DFT results

InNbO4 (Pnc2), +2.4% biaxial strain in the (001) plane / DFT (r2SCAN) / lattice parameter along the a axis: 5.325 Å / b lattice parameter: 4.947 Å / c-axis lattice parameter: 5.669 Å / crystallographic density Dx: 6.043 g cm⁻³ / nearest-neighbor distance averaged over all atoms: 1.956 Å / shortest bond length from O to its first coordination sphere: 1.884 Å
MoNiAl2 (No. 123) / RPA@PBEsol (remark: doubtful: it includes the strain energy of another functional's geometry) / ΔEf: -0.35 eV atom⁻¹
Ta7NbMo4 (I4/mmm) / DFT (r2SCAN) / volume: 17.1 Å3/atom
silver metaborate (No. 9) / GW (G0W0 from r2SCAN) / calculated band-gap energy: 3.24 eV
MgZn3S3Se (No. 160) / DFT-PBEsol (remark: without LO-TO splitting) / highest Γ-point phonon frequency: 355 cm^-1
Ba2SrLu4O9 (No. 146) / MACE-MPA-0 (machine-learned potential) / C44: 43.96 GPa / highest Γ-point phonon frequency of the simulation cell: 656.9 cm^-1 / excess enthalpy over a mechanical mixture of R3 Ba3Lu4O9 and R3 Sr3Lu4O9: -8.485 meV per atom / Hill-averaged Poisson ratio: 0.285 / speed of sound (longitudinal, polycrystalline): 4.908 km s⁻¹ / transverse sound velocity vt of the polycrystalline aggregate: 2.690 km s⁻¹
TiGeO4 (P2/c), on the lattice of SnGeO4 / DD-PBE0 / calculated min. direct gap: 3.840 eV
stannite Cu2CdSiTe4, +1.5% biaxial strain in the (001) plane, other dimensions held / hybrid DFT (HSE06) / nearest-neighbor distance averaged over all atoms: 2.613 Å / shortest bond length from Si to its first coordination sphere: 2.555 Å / d_max from Si to its first coordination shell: 2.555 Å
Sn4SiGe5 (Imm2) / SevenNet-l3i5 (machine-learned potential) / speed of sound (longitudinal, polycrystalline): 3.950 km s⁻¹ / transverse sound velocity vt of the polycrystalline aggregate: 1.830 km s⁻¹ / Debye characteristic temperature from elastic data: 203.2 K
B2 CoFe (Pm-3m), +2.4% biaxial strain in the (110) plane / MEAM (force field) / volume: 12.1 Å3/atom [measured: unstrained CoFe (Pm-3m): volume 11.66 Å³/atom (diffraction)]
Nb2V3Fe (No. 166), +3% biaxial strain in the (0001) plane / DFT-PBEsol / softest optical mode frequency at q = 0 (negative if unstable): 120.8 cm^-1
Y3Sc5O4 (No. 5) / optB86b-vdW (remark: doubtful: it includes the strain energy of another functional's geometry) / ΔEf: -2.09 eV atom⁻¹